Experimentally, BaS2 (C2/c) has a highest zone-centre phonon of 474 cm⁻¹ (nanostructure, Raman). When BaS₂ [Immm] (+3.6% (010) biaxial strain) is calculated with DFT (PBEsol) (remark: without LO-TO splitting), the ω_max(Γ) is 480 1/cm.

When TaNbCuAl₃ [R3m] (under uniaxial strain of +1% in the [1-100] direction) is calculated with PET-MAD-S 1.6 (machine-learned potential), the atomic volume is 15.0 Å³/atom.

We ran rVV10 on MnNiPdS₆ [P312] (remark: not the ground state; doubtful: it relaxed to a cell whose proportions differ from the given one's by over 8%) and found that its lowest ω_opt(Γ) (< 0 if imaginary) is 130.0 1/cm.

We ran DFT (PBEsol) on TaAgAl [I4mm] (on the lattice of TaPtAl) and found that its ab-plane electron-phonon resistivity at 300 K is 19.94 μΩ·cm, its ρ_ph(300 K) along c is 63.60 μΩ·cm, its dimensionless electron–phonon coupling λ_el-ph is 0.475 and its average distance an electron travels between collisions at 300 K is 7.159 nm.

We ran PET-OMat-S (machine-learned potential) on AgSn3 [R-3m] and found that its C11 is 77.90 GPa, its C12 is 44.49 GPa, its C13 is 42.08 GPa, its C33 is 66.58 GPa and its C44 is 25.29 GPa.

We ran DFT (PBEsol) on In₄GaAs₅ [I-4] and found that its C44 is 37.95 GPa, its Poisson's ratio (Voigt–Reuss–Hill average) is 0.287, its H_V (empirical estimate) is 4.340 GPa, its longitudinal wave velocity of the polycrystalline aggregate is 4.161 km/s, its S-wave velocity of the polycrystalline material is 2.274 km/s and its elastic-constant Debye temperature T_D is 251.7 K.

We ran DFT (PBEsol) on BaLaZnNbO₆ [P1] and found that its ε_s is 36.8.

We ran MGGAC on CuAgCl2 [P-4m2] and found that its computed band gap is 0.80 eV.

We ran sX-LDA on CuF₃ [P6₃22] (-1% (10-10) biaxial strain) and found that its computed minimum direct energy gap is 0.335 eV.

When Cu₂HgGeS₂Te₂ [C2] (-1% (010) biaxial strain) is calculated with r2SCAN meta-GGA, the energy relative to the unstrained structure is 1.099 meV per atom and the average in-plane normal stress (+ tensile, − compressive) is -0.728 GPa.

When Na₂BaSrAs₂ [P-4m2] is calculated with r2SCAN meta-GGA, the D_calc is 3.527 g/cm^3, the nearest-neighbor distance averaged over all atoms is 3.165 Å, the Sr–neighbour distance averaged over the 4 closest atoms is 3.135 Å and the Ba–neighbour distance averaged over the 4 closest atoms is 3.227 Å.

We ran GW (G₀W₀@PBE) on ScZnRhO4 [Imma] (+1.5% biaxial strain in the (100) plane) and found that its computed minimum direct energy gap is 1.749 eV.